Q: What does PET-OMat-S+D3(BJ) (machine-learned potential) give for Y2Sc3In2N7 (yttrium scandium indium nitride) [R3m]?
A: The volume is 12.5 Å³/atom.

Task: estimate the PBEsol result for YTaCu2Si4 (yttrium tantalum copper silicide) [P4mm] (+2.4% biaxial strain in the (110) plane).
Answer: volume 16.1 Å³/atom

Q: What does PBEsol give for PtCo3SiGe3 [Pm]?
A: The volume is 13.2 Å³/atom.

Task: estimate the LAK result for Ag2FCl [P4/mmm].
Answer: volume 19.2 Å³/atom

Task: estimate the PBE+U result for Bi4CrAl7O18 [P2].
Answer: volume 12.5 Å³/atom

Task: estimate the PET-MAD-S 1.6 (machine-learned potential) result for Ca2Si3C [R32].
Answer: volume 17.7 Å³/atom

Task: estimate the MACE-MPA-0 (machine-learned potential) result for MgZn3O4 [Pm] (at 2 GPa).
Answer: volume 12.2 Å³/atom

Q: What does rev-vdW-DF2 give for CdSnSbBi [Pmm2] (-3% biaxial strain in the (100) plane)?
A: The volume is 28.0 Å³/atom.

Q: What does PBEsol give for ordered Mg0.5Zn0.5Sc2O4 [F-43m] (-2.4% uniaxial strain along [001])?
A: The volume is 11.8 Å³/atom.

Q: What does optB88-vdW give for rock salt InN?
A: The volume is 13.3 Å³/atom.
When InN (P63mc) is measured, the volume is 15.39 Å³/atom (diffraction).

Task: estimate the LDA result for TaMoS4 [P-6m2] (+0.75% biaxial strain in the (0001) plane).
Answer: volume 17.7 Å³/atom

Task: estimate the rigid-ion Morse (force field) result for ordered Ge0.5Si0.5O2 [P21].
Answer: volume 17.6 Å³/atom

Task: estimate the PBE result for LaNiSi2 (lanthanum nickel silicide) [Cmcm].
Answer: volume 18.1 Å³/atom

Task: estimate the PBEsol+D3 result for Sn2CGe [Pmm2].
Answer: volume 20.8 Å³/atom

Q: What does PBE give for intermetallic Ta3Ti [Cmmm]?
A: The volume is 18.0 Å³/atom.

Q: What does PET-MAD-S 1.6 (machine-learned potential) give for YRu3Si2 (yttrium ruthenium silicide) [P6/mmm] (+3% biaxial strain in the (10-10) plane)?
A: The volume is 16.4 Å³/atom.

Q: What does MACE-MPA-0 (machine-learned potential) give for ordered PbHf0.5Zr0.5O3 [P4/mmm] (at 8 GPa)?
A: The volume is 14.0 Å³/atom.

Q: What does PET-MAD-S 1.6+D3(BJ) (machine-learned potential) give for ordered AlAs0.75Sb0.25 [Amm2]?
A: The volume is 24.1 Å³/atom.

Task: estimate the PBE result for Ta2CN [Pmmm] (P4/mmm order).
Answer: volume 11.0 Å³/atom

Q: What does PBE give for ScC2 (scandium carbide) [P6/mmm]?
A: The volume is 8.4 Å³/atom.

Task: estimate the r2SCAN result for ordered Al0.25Ga0.75N [P3m1].
Answer: volume 11.1 Å³/atom

Task: estimate the r2SCAN+D3(BJ)-ATM result for YGa3O6 (yttrium gallium oxide) [R3].
Answer: volume 10.6 Å³/atom

Task: estimate the PBE result for Pb2SO5 [C2/m] (-3% uniaxial strain along [010]).
Answer: volume 16.4 Å³/atom
Experimentally, unstrained Pb2SO5 (C2/m) has a volume of 15.39 Å³/atom (diffraction).

Q: What does SevenNet-l3i5 (machine-learned potential) give for MgSiO3 [Cm] (remark: doubtful: it relaxed to a cell whose proportions differ from the given one's by over 8%)?
A: The volume is 10.6 Å³/atom.
Experiment gives MgSiO3 (Pbca) a volume of 10.43 Å³/atom (diffraction).